We ran r2SCAN on AlVMo2O6 (R32) and found that its largest atomic moment is 1.55 μB and its magnetisation is 0.00 T. We ran r2SCAN+U on TlMnBr3 (Pnma, no. 62) and found that its largest atomic moment is 4.55 μB, its magnetisation is 0.00 T and its lead of parallel spins over the best other order is -26 meV per magnetic atom. When Sr2GdBiO6 (P2_1/c, no. 14) is calculated with r2SCAN (remark: the magnetic order is undecided), the largest atomic moment is 6.83 μB, the magnetisation is 0.00 T and the lead of parallel spins over the best other order is 0.0 meV per magnetic atom. We ran r2SCAN+U on Y2CrO5 (Pnma, no. 62) and found that its largest atomic moment is 1.57 μB, its magnetisation is 0.00 T and its lead of parallel spins over the best other order is -0.9 meV per magnetic atom. When BaFe2O4 (P6322) is calculated with HSE06, the largest atomic moment is 3.67 μB, the magnetisation is 0.00 T and the lead of parallel spins over the best other order is -344 meV per magnetic atom. Experimentally, BaFe2O4 (gamma, stuffed tridymite, orthorhombic Cmc2_1, Cmc21) has an ordered moment of 3.74 μB (for Fe, 300 K, neutron powder diffraction). When TcF4 (Cmce, no. 64) is calculated with r2SCAN+rVV10, the largest atomic moment is 1.56 μB, the magnetisation is 0.00 T and the lead of parallel spins over the best other order is -43 meV per magnetic atom. We ran PBE on CsFeSbI7 (R3m, no. 160) and found that its largest atomic moment is 3.49 μB, its magnetisation is 0.00 T and its lead of parallel spins over the best other order is -9 meV per magnetic atom. When TlMo3O8 (P-3m1, no. 164) is calculated with r2SCAN, the largest atomic moment is 1.38 μB, the magnetisation is 0.00 T and the lead of parallel spins over the best other order is -61 meV per magnetic atom.